Computed values

| Crystal | Symmetry | System | Method | Result | observed |
|---|---|---|---|---|---|
| rock-salt RbCl | Fm-3m | - | PBEsol | volume per atom 35.0 Å³ per atom | volume = 35.60 Å³/atom (diffraction) |
| Hf₂TiN₃ | P3̄m1 | biaxially strained by +1.5% in the (0001) plane | PBE | density of states within about 0.2 eV of the Fermi energy 0.356 states/eV per atom; energy relative to the unstrained structure 6.691 meV/atom; half-trace of the in-plane stress tensor (compression negative) 6.762 GPa | - |
| BaPd₂P₂ | P4/mmm | - | r2SCAN | volume per atom 20.9 Å³ per atom | - |
| GeSi3 | P21/m | at 3 GPa | r2SCAN | volume per atom 20.2 Å³ per atom | - |